Calculations on the (110) surface plane of cubic Cs2KCrBr6 (#225) (15.7 Å film) with PBEsol yield a magnetic moment of 0.30 μB per atom.
Calculations on PtCo2NiIrAl5 (Cm) with PBEsol yield a magnetic moment of 0.09 μB per atom.
Calculations on a neutral Sr vacancy in NaSrRu2O6 (Pmc21) (40-atom cell) with HSE06 yield a largest spin moment on one atom of 1.624 μB.
Calculations on the (010) surface plane of monoclinic Tl2HfSe3 (#11) (5.9 Å film) with r²SCAN yield an ionization energy of 5.52 eV.
Calculations on In substituting for Sc (5-fold site) in Sc5Te3 (P-31m) (1 in 30) with HSE06 yield a substitution energy of 1.03 eV.
Calculations on cubic Rb2NaCuF6 (#225) with PBEsol yield a density of 4.181 g/cm³, a mean distance to the nearest neighbour of 2.165 Å, a lattice constant a of 8.388 Å and a mean distance from Rb to its 12 nearest neighbours of 2.971 Å. In the lab, it shows a = 8.368 Å (cubic elpasolite).
With r²SCAN, we obtain for tetragonal MgScCu2 (#123) a lattice constant a of 3.189 Å and a lattice constant c of 6.389 Å.
Calculations on a neutral As-on-Ga antisite (next to 1 As and 3 Sb) in In3Ga3AsSb5 (Cm) (36-atom cell) with HSE06 yield a density of states within about 0.4 eV of the Fermi level of 0.061 states/eV per atom.
Calculations on the (101) surface plane of tetragonal Zr4CuGa (#124) (4.1 Å film) with HSEsol yield a density of states within about 0.2 eV of the Fermi level of 0.813 states/eV per atom.
With HSE03, we obtain for the (001) surface of Sr4Ag (I4/m) (6.0 Å film) (remark: doubtful: it includes the strain energy of another functional's geometry) a surface energy of 0.44 J/m².
Calculations on neutral antisite silicon on the germanium sublattice (Si_Ge) (site 3 of 4) in monoclinic Ge4Si (#12) (30-atom cell) with r²SCAN yield a computed widest gap near the Fermi level of 0.671 eV and a computed gap between filled and empty levels of 0.671 eV. In the lab, undoped Ge0.8Si0.2 (diamond, random alloy, Fd-3m) shows a band gap of 0.85 eV (300 K).
Calculations on tetragonal Ti5WCo4 (#123) with PBEsol yield a density of states within about 0.2 eV of the Fermi level of 1.034 states/eV per atom, a shear modulus (Hill average) of 55.48 GPa, a Young's modulus (Hill average) of 152.1 GPa, an elastic constant C11 of 252.9 GPa, an elastic constant C12 of 199.7 GPa and an elastic constant C13 of 135.2 GPa.